r2SCANh run on chromium(II) orthosilicate (Cr2SiO4) in #70 finished: calculated direct band gap = 3.58 eV, D_calc = 4.27 g/cc, ΔE vs. competing phases = 56 meV/atom
r2SCAN+U run on SrCr2O4 in Pmmn finished: calculated direct band gap = 3.25 eV
HSE06 run on As2F4HfNd2Ni in #156 (remark: 4f levels left out) finished: calculated direct band gap = 1.45 eV
HSE06 run on NaY2RuO6 in P21/c finished: calculated direct band gap = 2.91 eV
HSE06 run on aluminum phosphate (AlPO4) in #161 finished: calculated direct band gap = 7.77 eV
r2SCAN+rVV10 run on GeS6SiSn in #1 finished: calculated direct band gap = 1.76 eV
HSE06 run on AgFeLiNbO5 in #29 finished: calculated direct band gap = 2.90 eV
HSE06 run on NaBaB11C in Imm2 finished: calculated direct band gap = 1.07 eV
HSE06 run on scandium fluoride (ScF3) in #62 finished: calculated direct band gap = 8.38 eV
HSE06 run on ordered Na0.5Li0.5LuN4O12 in #1 finished: calculated direct band gap = 5.19 eV, D_calc = 3.16 g/cc, ΔE vs. competing phases = -5 meV/atom
HSE06 run on AuInO4Zn2 in #160 finished: calculated direct band gap = 2.29 eV, calculated band gap with SOC = 0.91 eV
HSE06 run on BaF11FeMn3 in #161 finished: calculated direct band gap = 2.17 eV
r2SCAN+rVV10 run on Se4Zr in #11 finished: calculated direct band gap = 0.50 eV
HSE06 run on Cs2MnSe4V in #93 finished: calculated direct band gap = 2.04 eV
r2SCAN+rVV10 run on Al2MgSb4Sn in #121 finished: calculated direct band gap = 1.32 eV
HSE06 run on Al2CaF9K in #20 finished: calculated direct band gap = 9.75 eV
HSE06 run on Ca6Mg3SiSb2N2 in P-3m1 finished: calculated direct band gap = 1.06 eV
r2SCAN+rVV10 run on HfMoO5 in #2 finished: calculated direct band gap = 2.21 eV
r2SCAN run on iron mononitride (FeN) in #186 finished: calculated direct band gap = 0.98 eV
r2SCAN+rVV10 run on vanadium monosulfide (VS) in #194 finished: calculated direct band gap = 1.22 eV
HSE06 run on BeCN2 in #119 finished: calculated direct band gap = 5.52 eV
r2SCAN run on LaN3Sc2 in #71 finished: calculated direct band gap = 1.01 eV
HSE06 run on CClMgSc in #186 finished: calculated direct band gap = 3.30 eV
HSE06 run on OI-hafnium oxide finished: calculated direct band gap = 6.13 eV [measured: HfO2 (monoclinic, P21/c): smallest direct gap = 5.61 eV (powder, 300 K, diffuse reflectance)]
HSE06 run on O9V2W2 in #167 finished: calculated direct band gap = 1.90 eV, D_calc = 7.30 g/cc, ΔE vs. competing phases = 69 meV/atom
HSE06 run on NiAs-type VTe in P63/mmc finished: calculated direct band gap = 1.08 eV
HSE06 run on strontium iodide (SrI2) in #61 finished: calculated direct band gap = 4.87 eV
HSE06+D3 run on arsenic trioxide (As2O3) in #33 finished: calculated direct band gap = 5.32 eV, D_calc = 4.13 g/cc, ΔE vs. competing phases = 11 meV/atom [measured: As2O3 (amorphous): density = 3.7026 g/cm³; As2O3 (monoclinic, P21/c): band gap = 4.0 eV]
HSE06 run on ZnMn4O5 in I-4 finished: calculated direct band gap = 1.87 eV, D_calc = 4.69 g/cc, ΔE vs. competing phases = 14 meV/atom
HSE06 run on BaCuCl4 in Cmc21 finished: calculated direct band gap = 2.46 eV
HSE06 run on Zn3(PO4)2 in P21/c finished: calculated direct band gap = 5.53 eV
HSE06 run on CuGaN4PSc in #82 finished: calculated direct band gap = 3.74 eV, calculated band gap with SOC = 2.76 eV